compound; symmetry; theory; remark; total magnetic moment per atom [Bohr magnetons per atom]; measured
Ce7Ni3; P6_3mc, No. 186; r2SCAN+D3; "it relaxed far from the starting structure; in its own antiferromagnetic order"; 0.00; -
Ni3P; I-4, No. 82; PBEsol; -; 0.00; -
hexagonal Laves phase LaOs2; -; RPBE; -; 0.00; -
L21 Mn2VGa; -; HSE06; -; 1.27; saturation moment per atom 0.47 μB (polycrystal, 5 K, magnetometry)
Heusler Co2TiAl; Fm-3m; optB88-vdW; -; 0.25; saturation moment per atom 0.175 μB (L2_1)
YMnO3; P6_3cm, No. 185; revPBE; -; 0.27; YMnO3 (hexagonal, P63cm): saturation moment per atom 0.04 μB (in a saturating field, average per Mn over oxygen-deficient strained film on Al2O3 with coexisting ferromagnetic and antiferromagnetic regions, SQUID magnetometry)
GdN; Fm-3m; HSEsol; -; 3.50; saturation moment per atom 3.3 μB (0 K)
half-Heusler TiNiSb; -; PBE+D3; -; 0.00; -
BaFe12O19; P63/mmc; r2SCAN+rVV10; -; 0.62; saturation moment per atom 0.625 μB (M-type hexaferrite, low temperature)
Ni3Si; Pm-3m, No. 221; r2SCAN; -; 0.00; -
Mo2S3; P2_1/m, No. 11; HSE06+D3; in its own antiferromagnetic order; 0.00; -
Cr2GeC MAX phase; -; BLYP; in its own antiferromagnetic order; 0.00; -